DFT results

tetragonal Mn3Al5 in I4/mmm by GGA-PBEsol => Drude plasma energy ħω_p in the majority-spin channel 1.8 eV, N(EF) for majority spin 0.11 per eV per atom, majority-spin electron–phonon coupling constant λ 0.11, λtr (majority spin) 0.11, Drude plasma energy ħω_p in the minority-spin channel 2.2 eV, minority-spin density of states at the Fermi level 0.20 per eV per atom
NbW5 in Cmmm by PBEsol + spin-orbit coupling => plasma energy ħω_p along a 6.8 eV, ωp (E ∥ b) 6.6 eV, ħω_p,c 6.7 eV
tetragonal Rh5Zn4Ga in P4/mmm by r²SCAN => ħΩ_p 6.3 eV, root-mean-square Fermi velocity 0.73 ×10⁶ m/s, Fermi-level density of states g(EF) summed over spin 0.38 per eV per atom, electron-phonon coupling parameter λep 0.16, λtr 0.17, λtr-weighted median phonon energy 15 meV
hexagonal Sc3Ir2PdSn3 in P-62m by r²SCAN => plasma energy ħω_p along a 1.4 eV, ħω_p,c 3.5 eV
Pt2Te in P63/mmc by r²SCAN => ħΩ_p 6.2 eV, root-mean-square Fermi velocity 0.77 ×10⁶ m/s, Fermi-level density of states g(EF) summed over spin 0.49 per eV per atom, electron-phonon coupling parameter λep 0.48, λtr 0.51, λtr-weighted median phonon energy 11 meV
tetragonal ErGa6 in P4/nbm by r²SCAN => plasma energy ħω_p along a 5.3 eV, ħω_p,c 3.4 eV
tetragonal Ta in P-421m by r²SCAN => ħΩ_p 1.9 eV, root-mean-square Fermi velocity 0.16 ×10⁶ m/s, Fermi-level density of states g(EF) summed over spin 0.91 per eV per atom, electron-phonon coupling parameter λep 0.65, λtr 0.67, λtr-weighted median phonon energy 13 meV [experiment: Ta (Im-3m): plasma energy = 7.2 eV (295 K, Drude fit), electron–phonon coupling constant = 0.69 (tunnelling)]
rhombohedral Sr3Ag2 in R-3 by r²SCAN => ħΩ_p 2.5 eV, root-mean-square Fermi velocity 0.37 ×10⁶ m/s, Fermi-level density of states g(EF) summed over spin 0.60 per eV per atom, electron-phonon coupling parameter λep 0.22, λtr 0.22, λtr-weighted median phonon energy 7.3 meV
orthorhombic HfAsS in Immm by PBEsol + spin-orbit coupling => ħΩ_p 1.6 eV, root-mean-square Fermi velocity 0.39 ×10⁶ m/s, logarithmic moment ωln of the Eliashberg function 16 meV, ħω̄_2 20 meV, λ⟨(ħω)²⟩ 69 meV², phonon energy at 50% of the integrated e-ph coupling strength λ 15 meV
orthorhombic CaLaCu4 in Immm by r²SCAN => ħΩ_p 4.4 eV, root-mean-square Fermi velocity 0.49 ×10⁶ m/s, Fermi-level density of states g(EF) summed over spin 0.62 per eV per atom, electron-phonon coupling parameter λep 0.46, λtr 0.45, λtr-weighted median phonon energy 10 meV
tetragonal BaIr2P2 in I4/mmm by r²SCAN => ħΩ_p 4.3 eV, root-mean-square Fermi velocity 0.54 ×10⁶ m/s, logarithmic moment ωln of the Eliashberg function 16 meV, ħω̄_2 23 meV, λ⟨(ħω)²⟩ 310 meV², phonon energy at 50% of the integrated e-ph coupling strength λ 15 meV
hexagonal Er5Si3 in P63/mcm by r²SCAN => ħΩ_p 1.9 eV, root-mean-square Fermi velocity 0.27 ×10⁶ m/s, Fermi-level density of states g(EF) summed over spin 0.47 per eV per atom, electron-phonon coupling parameter λep 0.30, λtr 0.37, λtr-weighted median phonon energy 10 meV